Compound	Space group	Theory	Result	experiment
CaAg2Au3	P6/mmm	r²SCAN	highest Γ-point phonon frequency without LO–TO splitting 187 cm^-1; lowest optical phonon frequency -54 cm^-1	-
Pb₄PdSe₄	P4̄3m, #215	r2SCAN+rVV10	formation energy from the elements -0.51 eV atom⁻¹	-
LiLaTi₂O₆	R3, #146	r2SCAN+rVV10	volume 11.3 Å3/atom	-
LiBePdBr₅	Cm, #8	r2SCAN+rVV10	ε_s 5.7	-
NH3BH3	Pmn21	r2SCAN+rVV10	volume 7.6 Å3/atom	volume 8.22 Å³/atom (200 K, diffraction)
ZrO₂	Pbcn, #60	r²SCAN	energy release (−ΔE) for reaction with water ice 0.00 eV per molecule	-
K2Cd(SeO3)2	R-3m	r²SCAN	magnetic moment 0.00 μ_B/atom	-
Lu₂YS₄	Cmmm, #65	r²SCAN	volume 22.5 Å3/atom	-